DFT results

| formula | space group | case | functional | remark | result | lab value |
|---|---|---|---|---|---|---|
| hexagonal Co1 Hf6 S2 | P-62m | - | r2SCAN+rVV10 | - | heat of formation -0.77 eV per atom | - |
| rhombohedral Cr1 Mn3 V2 | R-3m | constrained to the Mo2CrMn3 lattice | PBEsol | - | mean NN distance 2.464 Å; mean V-site bond distance (CN = 16) 2.780 Å | - |
| tetragonal Cd2 Ga1 Li1 S4 | I-42m | - | PBEsol | - | heat of formation -0.85 eV per atom | - |
| trigonal Cl6 In1 K1 Zn1 | P312 | - | PBEsol | - | VRH shear modulus G 8.35 GPa; VRH Young's modulus 21.95 GPa; second-order elastic constant C11 44.65 GPa; second-order elastic constant C12 21.44 GPa; second-order elastic constant C13 13.10 GPa | - |
| tetragonal Fe1 In1 N1 V2 | P4/mmm | ↑↑ spin arrangement | PBEsol+SOC | - | net magnetization 0.36 Bohr magnetons per atom | - |
| tetragonal Ga1 Ir1 Ta1 Tc1 | P42/mmc | - | PET-OMAD-S (machine-learned potential) | - | atomic volume 14.7 A^3/atom | - |
| orthorhombic Al3 Co1 Cu1 Pt1 | Cmmm | - | r2SCAN | - | heat of formation -0.61 eV per atom | - |
| C14 TaCo2 | P63/mmc | +1.5% uniaxial strain along [11-20] | PBEsol | - | atomic volume 12.3 A^3/atom | unstrained TaCo2 (Fd-3m): volume = 12.59 Å³/atom (diffraction) |
| D023 MnPd3 | I4/mmm | -1.5% biaxial strain parallel to (001) | r2SCAN | - | atomic volume 14.8 A^3/atom | unstrained MnPd3 (I4/mmm): volume = 14.83 Å³/atom (diffraction) |
| Au5Pd | P4/mmm | - | r2SCAN | - | bulk modulus B 158 GPa | - |
| orthorhombic Sn1 Sr3 Te4 | Pmm2 | +1% uniaxial deformation along [001] | HSE06 | - | cell parameter a 4.643 Å; b-axis lattice constant 13.29 Å; lattice parameter c 4.771 Å; density 5.031 g/cc; mean NN distance 3.241 Å; shortest Sn nearest-neighbour distance 3.063 Å | - |
| tetragonal Au2 Nb2 Ta1 | I4/mmm | constrained to the Nb2VAu2 lattice | r2SCAN | - | bulk modulus B 241 GPa | - |
| trigonal Ca1 O6 Pb1 Te1 | P312 | - | r2SCAN | - | density 6.175 g/cc; mean NN distance 2.016 Å; cell parameter a 5.423 Å; lattice parameter c 4.972 Å; mean Ca-site bond distance (CN = 6) 2.412 Å | - |
| SiGe | R3m | - | rMS-RPBEl | - | atomic volume 21.6 A^3/atom | - |
| rhombohedral P2 Sc1 Zr1 | R-3m | -2.4% uniaxial deformation along [0001] | r2SCAN | - | atomic volume 18.4 A^3/atom | - |
| HP1-SiS2 | P21/c | +1.2% shear strain between [010] and [100] | r2SCAN+D3(BJ) | - | conduction-band effective mass 0.56 mₑ | - |
| Mn3Sn | Fm-3m | -4.5% uniaxial strain along [001] | rVV10 | not the ground state; doubtful | net magnetization 0.25 Bohr magnetons per atom | - |
| rhombohedral B1 Ga1 In3 N5 | R3m | - | PET-OMat-S (machine-learned potential) | - | heat of formation 0.07 eV per atom | - |
| Pb4Sb6S13 | P1 | - | HSE06 | - | calculated bandgap 1.60 eV | - |
| orthorhombic Ga3 Ti1 W2 | Cmmm | - | MACE-MPA-0 (machine-learned potential) | - | atomic volume 15.6 A^3/atom | - |
| orthorhombic Co1 In2 | Fddd | - | r2SCAN+SOC | doubtful: the average over energy may be far from the value at the Fermi level itself, and can even change the other way | electronic DOS in a window of about ±0.4 eV centered on the Fermi energy 0.865 states/eV per atom | - |
| Mg2LaSbO6 | R3 | - | HSE06 | - | heat of formation -2.58 eV per atom | - |
| perovskite strontium ferrate(IV) | - | - | SCAN | - | atomic volume 11.2 A^3/atom | - |
| orthorhombic Ni5 Ti1 | Cmmm | +1.5% biaxial strain parallel to (001) | r2SCAN | - | longest Ti bond length in the first coordination shell 2.532 Å; strain perpendicular to the (001) plane -1.849 % | - |